| Compound | Symmetry | System | Functional | Remark | Average volume per atom [Å³ per atom] | experimental value |
|---|---|---|---|---|---|---|
| trigonal TiPt2S2Se4 | #156 | -0.5% biaxial strain in the (0001) plane | rVV10 | - | 21 | - |
| cubic W6GeSi | #200 | - | LDA | - | 15 | - |
| orthorhombic yttrium monoaluminate | - | at 6 GPa | BEEF-vdW | - | 10 | YAlO3 (P63/mmc) at ambient pressure: volume = 12.34 Å³/atom (diffraction) |
| Cd4SSeTe2 | R3m | - | r²SCAN | - | 31 | - |
| orthorhombic Li3SbSe2Te2 | #35 | - | GGA-PBEsol | - | 33 | - |
| trigonal Sc2O2Se | #164 | -1% uniaxial strain along [0001] | rVV10 | - | 15 | - |
| monoclinic BaSrCa2O8 | #12 | - | r2SCAN+D3(BJ) | - | 14 | - |
| monoclinic InAl3AsPSb2 | #8 | - | PET-MAD-S 1.6 (machine-learned potential) | - | 27 | - |
| GaBP2 | R3m | -1.5% uniaxial strain along [1-100] | r2SCAN+D3(BJ) | - | 15 | - |
| rhombohedral InB4NAs4 | #160 | - | LDA | - | 14 | - |
| rhombohedral elemental manganese (Mn) | #166 | - | r2SCAN-L | - | 11 | Mn (I-43m): volume = 12.20 Å³/atom (diffraction) |
| rhombohedral Ga5N2P2Sb | #160 | - | r2SCAN+SOC | - | 18 | - |
| tetragonal NaLi2AgI4 | #121 | - | r2SCAN+D4 | - | 36 | - |
| NaYO2 | P63/mmc | -1% uniaxial strain along [11-20] | GGA-PBEsol | - | 14 | unstrained NaYO2 (C2/c): volume = 13.62 Å³/atom (diffraction) |
| InGeI2Br | Cm | - | LDA | - | 33 | - |
| tetragonal ZrTiPt2Si2 | #115 | -3% biaxial strain in the (001) plane | LAK | - | 18 | - |
| tetragonal TiPd7 | #139 | - | HSE | - | 15 | - |
| trigonal manganese disulphide (MnS2) | #164 | - | LDA | doubtful | 15 | MnS2 (Pa-3): volume = 18.76 Å³/atom (diffraction) |
| TaNbP2O10 | Amm2 | - | r²SCAN | - | 13 | - |
| trigonal germanium(II) sulfide (GeS) | #156 | - | rev-vdW-DF2 | - | 23 | GeS (Pnma): volume = 20.48 Å³/atom (diffraction) |
| cubic CrSnO4 | #198 | - | HSE | - | 16 | - |
| tetragonal WMo | #131 | - | r²SCAN | - | 16 | - |
| orthorhombic Co3Pt3Ni2 | #69 | - | r²SCAN | - | 13 | - |
| monoclinic AgIn2Sn | #8 | - | BEEF-vdW | - | 26 | - |
| Ga4CN2O | I-42m | - | PET-OMAD-S (machine-learned potential) | - | 12 | - |
| hexagonal copper silver sulfide (AgCuS) | #194 | - | SCAN | - | 16 | AgCuS (Pmc21): volume = 17.58 Å³/atom (13 K, diffraction) |
| tetragonal Y2ZrP3 | #139 | -0.5% biaxial strain in the (001) plane | PET-OMat-S (machine-learned potential) | - | 21 | - |
| orthorhombic SrCd2O3 | #71 | - | MACE-MPA-0+D3(BJ) (machine-learned potential) | - | 15 | - |
| ScIn2AlN4 | Cmmm | - | GGA-PBEsol | - | 11 | - |
| monoclinic BaSnS2 | #6 | - | WC | - | 27 | BaSnS2 (P21/c): volume = 28.57 Å³/atom (diffraction) |
| WSeTe | Cm | - | r2SCAN+rVV10 | - | 23 | - |
| cubic Mg6ZrO8 | #225 | - | r2SCAN+D3(BJ) | - | 10 | - |